DFT-LDA run on InSn2Sb (space group I-42d), (110) surface, 7.0 Å film (remark: doubtful: the k-mesh, or the interpolation on it, may be too coarse) finished: electron work function = 4.44 eV
SevenNet-l3i5 (machine-learned potential) run on NbAl2W12 (space group I4/m) finished: bulk elastic modulus = 274 GPa
B1WC run on Al1 Ga5 Sb6 (space group Pmm2), indium incorporated on the aluminum sublattice (In_Al), substitution level 1/4 finished: calculated largest Eg near the Fermi energy = 0.934 eV, calculated HOMO-LUMO energy gap ΔEHL = 0.934 eV
DFT-LDA run on O4 Pb1 Sr3 (space group Pm-3m) (remark: doubtful: it includes the strain energy of another functional's geometry) finished: E_f = -2.63 eV per atom
HSE run on C3 Hf1 N3 Nb5 (space group P3m1), neutral carbon-on-nitrogen antisite (C_N) (site 2 of 3), supercell size: 48 atoms, reference: pure elements (remark: doubtful: it includes the strain energy of another functional's geometry) finished: E_f = 1.22 eV
r²SCAN run on In2 O7 Si2 (space group C2/m), zinc incorporated on the indium sublattice (Zn_In), substitution level 1/6 finished: net μ_spin per cell = 1 Bohr magnetons, largest local magnetic moment (spin contribution) = 0.133 Bohr magnetons
r2SCAN+SOC run on Ge1 Hf1 Nb2 (space group Cmcm), (0 0 1)-oriented surface, t_film = 8.1 Å (remark: doubtful: it includes the strain energy of another functional's geometry) finished: surface energy per unit area = 2.31 J m-2
PET-MAD-S 1.6+D3(BJ) (machine-learned potential) run on chalcopyrite In0.5Ga0.5Sb finished: E_f = -0.20 eV per atom
r²SCAN run on Fe11 Si5 (space group Pm-3m), indium incorporated on the iron sublattice (In_Fe) (next to 3 Fe and 5 Si), 9.09% In substitution finished: DOS near EF (about ±0.4 eV) = 0.561 states/eV per atom, near-EF spin polarization = -36.21 %, net μ_spin per cell = 21.56 Bohr magnetons, largest local magnetic moment (spin contribution) = 2.807 Bohr magnetons
HSE run on Na5Cl4Br (space group C2/m), (110) surface, 3.8 Å film finished: IP = 7.39 eV
r²SCAN run on In1 O7 Sc1 Si2 (space group Imma) finished: atomic volume = 9.4 Å³/atom
vdW-DF3-opt2 run on AlSb (space group F-43m), Se substituting for Al, 1 in 27 (remark: doubtful: it includes the strain energy of another functional's geometry) finished: substitution energy = 1.98 eV
r2SCAN+D3(BJ)-ATM run on ordered CdS0.2Se0.8 (space group I-4), (1 0 0)-oriented surface, t_film = 19.1 Å finished: EA = 4.98 eV
GAM run on P1 Te1 Y2 (space group R-3m), neutral native yttrium interstitial (Y_i), supercell size: 28 atoms, reference: pure elements (remark: doubtful: it includes the strain energy of another functional's geometry) finished: E_f = 4.96 eV
GGA-PBEsol run on wurtzite LiI finished: unit-cell edge length a = 4.496 Å, lattice parameter c = 7.266 Å, density = 3.495 g/cc, mean distance to the closest neighbouring atom = 2.742 Å, mean nearest-neighbour (NN) distance of lithium for a coordination number of 4 = 2.744 Å; vs lab value: LiI (NaCl structure, Fm-3m): density 4.061 g/cm³ (298 K, X-ray density, X-ray diffraction); LiI (P63mc): a = 4.514, c = 7.311 Å (film, X-ray diffraction)
r²SCAN run on Ag2 Rb2 S2 Se2 Zr1 (space group C2), lanthanum incorporated on the zirconium sublattice (La_Zr), substitution level 1/4 finished: unit-cell edge length a = 6.217 Å, lattice constant b = 13.79 Å, lattice parameter c = 6.221 Å, average distance from the impurity site to the 4 nearest atoms = 2.767 Å, relative change in volume per atom = 1.750 %